First-principles data

formula & symmetry & system & measured & theory & remark & result \\
\hline
lead tellurite (PbTeO3) & P21/m & +2% uniaxial strain along [010], other dimensions held & - & WC & - & calculated direct band gap 2.496 eV \\
lithium zinc phosphide (LiZnP) & F-43m & - & a = 5.779 Å (MgAgAs type) & LDA & - & density ρ 3.885 g/cm^3; average nearest-neighbor distance 2.429 Å; cell parameter a 5.611 Å; mean distance d_avg of the 8 nearest atoms from the P site 2.429 Å \\
CdAl2CGe & P3m1 & on the lattice of ZnAl2CGe & - & TPSS & - & calculated bandgap energy 0.00 eV \\
CoPt3Ni2 & C2/m & +1.5% biaxial strain in the (001) plane, other dimensions held & - & GGA-PBEsol & - & N(E) within ~0.2 eV of EF 1.279 states/eV per atom; spin polarisation in the vicinity of the Fermi level -65.53 %; max. atomic spin moment ms 1.955 μB; elastic strain energy 9.866 meV/atom; ⟨σ∥⟩ (tension positive) 7.839 GPa \\
Co5Ag6Au & P3m1 & - & - & GGA-PBE & - & N(E) within ~0.4 eV of EF 0.798 states/eV per atom; spin polarisation in the vicinity of the Fermi level -62.98 %; max. atomic spin moment ms 1.876 μB \\
YSc2In2N5 & Imm2 & -2% biaxial strain in the (001) plane & - & MACE-MPA-0 (machine-learned potential) & - & elastic strain energy 13.03 meV/atom; ⟨σ∥⟩ (tension positive) -8.318 GPa \\
CSi9 & R3m & - & - & GGA-PBEsol & - & volume per atom 18.1 Å³ per atom \\
ZrSiC2 & P3m1 & - & - & GGA-PBE & - & mh* (harmonic average over directions) 0.805 m0 \\
MgHgZn2Te4 & P-4m2 & -2.25% uniaxial strain along [100] & - & GGA-PBE & - & volume per atom 32.1 Å³ per atom \\
zirconium silicate (ZrSiO4) & P-4m2 & at 5 GPa & - & GGA-PBEsol & doubtful & cell parameter a 3.308 Å; lattice constant c 5.332 Å; average nearest-neighbor distance 1.883 Å; mean distance d_avg of the 4 nearest atoms from the Zr site 1.947 Å \\
In9Ga3Se6TeS5 & P31m & -2% biaxial strain in the (0001) plane & - & PBEsol+D3(BJ) & - & calculated direct band gap 0.863 eV \\
B2 WMo & Pm-3m & - & - & PET-OMAD-S (machine-learned potential) & without LO-TO splitting & highest optical phonon frequency at Γ 180 1/cm \\
CsBa2PI2 & P-6m2 & - & - & r²SCAN & - & lowest zone-center optical phonon frequency (negative if imaginary) 35.36 1/cm \\
TaWS4 & P-6m2 & at 1 GPa & - & optB88-vdW & - & N(E) within ~0.2 eV of EF 0.394 states/eV per atom \\
L12 Pt3Ga & - & - & Pt3Ga (P4/mbm): volume 14.76 Å³/atom (diffraction) & MACE-MPA-0 (machine-learned potential) & - & volume per atom 15.3 Å³ per atom \\
Fe2CoPd & R-3m & on the lattice of Fe2CoNi & - & GGA-PBEsol & - & N(E) within ~0.2 eV of EF 1.416 states/eV per atom; average electron speed at the Fermi level 2.545 10⁵ m/s; max. atomic spin moment ms 2.092 μB; orientationally averaged unscreened plasma frequency 6.007 eV; free-carrier plasma energy in the ab plane 6.354 eV; ħω_p,c 5.242 eV \\
CaZnSn2O6 & R3 & - & - & GGA-PBE & - & density ρ 5.636 g/cm^3; average nearest-neighbor distance 2.087 Å; cell parameter a 5.480 Å; lattice constant c 14.92 Å; mean distance d_avg of the 6 nearest atoms from the Ca site 2.370 Å \\
antifluorite lithium telluride & - & at 0.5 GPa & Li2Te (Fm-3m) at ambient pressure: volume 22.93 Å³/atom (diffraction) & PET-OMat-S (machine-learned potential) & - & volume per atom 22.5 Å³ per atom \\
FeSeS & Pmn21 & +2.4% biaxial strain in the (100) plane & - & PBE+rVV10L & without LO-TO splitting & highest optical phonon frequency at Γ 361 1/cm \\
CaB2SnO6 & R-3 & - & volume 10.96 Å³/atom (diffraction) & PET-OMat-S (machine-learned potential) & - & volume per atom 11.4 Å³ per atom \\
w-BN & P63mc & - & - & PW91 & - & lowest zone-center optical phonon frequency (negative if imaginary) 478.4 1/cm \\
Li2CuP & Cmcm & - & - & GGA-PBEsol & - & density ρ 3.160 g/cm^3; average nearest-neighbor distance 2.393 Å; cell parameter a 7.432 Å; length of lattice vector b 6.361 Å; lattice constant c 4.820 Å; mean distance d_avg of the 13 nearest atoms from the Li site 2.830 Å \\
L12 Pt3Al & - & +1.6% biaxial strain in the (001) plane, other dimensions held & - & r²SCAN & - & average nearest-neighbor distance 2.773 Å; minimum first-shell distance around Al 2.773 Å; distance from aluminum to the furthest atom in its first coordination sphere 2.795 Å \\
SnZnO2 & Pmma & - & - & LDA & doubtful: it includes the strain energy of another functional's geometry & ΔEf -1.22 eV atom⁻¹ \\
manganese telluride (MnTe) & P63/mmc & at 1 GPa & MnTe (Fm-3m) at ambient pressure: volume 26.73 Å³/atom (diffraction) & GGA-PBEsol & - & volume per atom 21.0 Å³ per atom \\
Pb6S5Se & P-3m1 & - & - & GGA-PBE & doubtful & mh* (harmonic average over directions) 0.145 m0 \\
Nb5MoN6 & P-6m2 & +0.8% biaxial strain in the (0001) plane & - & MACE-MPA-0 (machine-learned potential) & - & elastic strain energy 3.240 meV/atom; ⟨σ∥⟩ (tension positive) 5.962 GPa \\
nickeline (nickel arsenide) & P63/mmc & - & volume 14.07 Å³/atom (diffraction) & GGA-PBE & - & volume per atom 14.6 Å³ per atom \\
ScTaC2 & Fd-3m & - & - & GGA-PBE & - & calculated bandgap energy 0.00 eV \\
Bi2RuFeO6 & Pmm2 & - & - & r²SCAN & doubtful & total magnetic moment per atom 0.31 μB per atom \\
TaWGa6 & C2/m & - & - & SevenNet-l3i5 (machine-learned potential) & - & bulk modulus B 139 GPa \\
TiSiC2 & P63mc & on the lattice of TaSiC2 & - & optB88-vdW & - & calculated direct band gap 1.071 eV \\